## lanthanum yttrium oxide [P21/m], (010)-oriented surface, 5.6 Å thick
PBEsol results
γ_surf: 1.3 J/m2

## NaLiS2 [P3m1], neutral sulfur-on-lithium antisite defect (site 2 of 4), periodic cell with 48 atoms
HSE06 results
computed largest spacing between adjacent energy levels near the Fermi level: 0.884 eV
computed ε(lowest unoccupied) − ε(highest occupied): 0.207 eV
net μ_spin per cell: 1 μ_B
largest on-site spin moment: 0.386 μ_B

## Sc2AlN3 [Immm], (001) surface, 13.7 Å film
PBEsol results
⟨dNN⟩: 2.093 Å
film thickness (nucleus to nucleus): 12.00 Å
shortest interatomic contact: 1.969 Å

## D019 trititanium aluminide, (0001)-oriented surface, 6.9 Å thick
MACE-MPA-0 (machine-learned potential) results
γ_surf: 1.7 J/m2

## Ta2SSe3 [P3m1]
r2SCAN+D3(BJ) results
unit cell dimension a: 3.415 Å
cell length c: 12.62 Å

## hafnium phosphide [Fm-3m], (001)-oriented surface, 7.9 Å thick
PBE results
E_vac − EF: 3.6 eV

## NiAl2 [P-3m1], (10-10)-oriented surface, 12.0 Å thick
LDA results
E_vac − EF: 4.0 eV

## AlGa5As6 [Cm], (010)-oriented surface, 6.1 Å thick
LDA results
remark: doubtful: it includes the strain energy of another functional's geometry
γ_surf: 0.8 J/m2

## TaNbN [P31m]
r2SCAN results
unit cell dimension a: 5.297 Å
cell length c: 4.961 Å
D_calc: 11.89 g cm⁻³
⟨dNN⟩: 2.152 Å
average nearest-neighbor distance around Nb (CN = 3): 2.166 Å

## Sc4GaN5 [R-3m], neutral missing gallium atom, pure-element reservoirs, 40-atom supercell
LDA results
remark: doubtful: it includes the strain energy of another functional's geometry
defect formation energy: 6.2 eV

## Al2CS [P3m1]
HSE06@PBE results
computed bandgap energy: 2.6 eV

## rhombohedral chromium(III) chloride [R-3]
rev-vdW-DF2 results
remark: doubtful
harmonic average of the effective mass of holes over crystal directions: 2.845 m₀

## MgZn3O4 [Pm], nitrogen incorporated on the oxygen sublattice (site 4 of 8), doped with 6.25% nitrogen
WC results
remark: doubtful: the moment doesn't fit the electron count, so bands are partly filled on this k-mesh
net μ_spin per cell: 0.511 μ_B
largest on-site spin moment: 0.253 μ_B

## rutile tin dioxide [P42/mnm], (100)-oriented surface, 9.6 Å thick
PBE results
⟨dNN⟩: 2.051 Å
film thickness (nucleus to nucleus): 9.384 Å
shortest interatomic contact: 2.021 Å

## HfTi3Si8 [C222]
PBEsol results
density of states N(E) averaged over approximately EF ± 0.4 eV: 0.359 states/eV per atom

## MgZn4O5 [I-4], (100)-oriented surface, 10.8 Å thick
r2SCAN results
E_vac − E_CBM: 4.6 eV
experimental value: Zn0.8Mg0.2O (P63mc): electron affinity 3.7 eV (film, UPS and UV-vis Tauc gap)